Calculated properties

| formula | symmetry | system | measured | method | average volume per atom [Å^3/atom] |
|---|---|---|---|---|---|
| InAl2Bi3 | P3m1 | - | - | PET-OMat-S (machine-learned potential) | 36 |
| Al4PAs2Sb | Pmm2 | +1% uniaxial deformation along [001] | - | GFN1-xTB (tight binding) | 22 |
| BiSbTe3 | P3m1 | - | - | MACE-MPA-0+D3(BJ) (machine-learned potential) | 33 |
| Hf2CSi | R-3m | - | - | GGA-PBE | 16 |
| YAl3O6 | R3 | - | - | GGA-PBEsol | 10 |
| cristobalite-type BPO4 | I-4 | - | volume 10.38 Å³/atom (diffraction) | GGA-PBE | 11 |
| TaNbO5 | Pmn2_1 | biaxially strained by +1.5% in the (010) plane | - | GGA-PBEsol | 14 |
| Ba2Co3P4 | Ibam | - | - | GGA-PBE | 22 |
| WCo4Ni3 | P-4m2 | - | - | GGA-PBEsol | 11 |
| Hg2SSe | P-4m2 | - | - | Stillinger-Weber (force field) | 27 |
| Fe3Si | Pm-3m | - | Fe3Si (Fm-3m): volume 11.34 Å³/atom (diffraction) | LDA | 10 |
| ScNbSi2 | Amm2 | - | - | GGA-PBEsol | 16 |
| Hf6CN5 | C2/m | - | - | GGA-PBE | 12 |
| Cd2SSe | Pmn2_1 | - | - | GGA-PBEsol | 26 |
| MoWS4 | C2/m | - | - | MACE-MPA-0+D3(BJ) (machine-learned potential) | 18 |
| SnGe7 | Cm | biaxially strained by -2% in the (001) plane | - | GFN1-xTB (tight binding) | 25 |
| zinc-blende SiGe | F-43m | - | - | rSCAN | 21 |
| InB7N8 | Cmm2 | at 8 GPa | - | rev-vdW-DF2 | 9 |
| Ta6NbC7 | Immm | - | - | PET-OMat-S (machine-learned potential) | 11 |
| Hf5Co4Ni | P4/mmm | biaxially strained by +1% in the (001) plane | - | GGA-PBEsol | 15 |
| SrPd2As2 | P4/mmm | - | - | GGA-PBE | 21 |
| NaScSTe | P2_1/m | Pm configuration, 56% heteroatomic pairs | - | GGA-PBE | 25 |
| cubic diamond (C) | - | - | volume 5.67 Å³/atom (313 K, diffraction) | rev-vdW-DF2 | 6 |
| SnF4 | I4/mmm | - | volume 13.01 Å³/atom (diffraction) | r2SCAN+D3(BJ) | 12 |
| AgCuCl2 | P3m1 | biaxially strained by -2.4% in the (0001) plane | - | GFN1-xTB (tight binding) | 23 |
| Ge3Si | P3m1 | - | - | GFN1-xTB (tight binding) | 24 |
| TiTaWAl9 | Fmm2 | - | - | GGA-PBE | 16 |
| SrPd2Ge2 | I4/mmm | - | - | r²SCAN | 20 |
| zinc-blende GaSb | F-43m | -1.5% uniaxial strain along [111] | - | LDA | 27 |
| AgCuAl | P3m1 | +1.2% uniaxial deformation along [0001] | - | PET-OMAD-S (machine-learned potential) | 15 |
| WHfS2Se2 | P3m1 | - | - | r2SCAN+D3(BJ) | 21 |
| fluorite-type MgF2 | - | external pressure of 8 GPa | MgF2 (P42/mnm) at ambient pressure: volume 10.73 Å³/atom (diffraction) | MACE-MPA-0 (machine-learned potential) | 10 |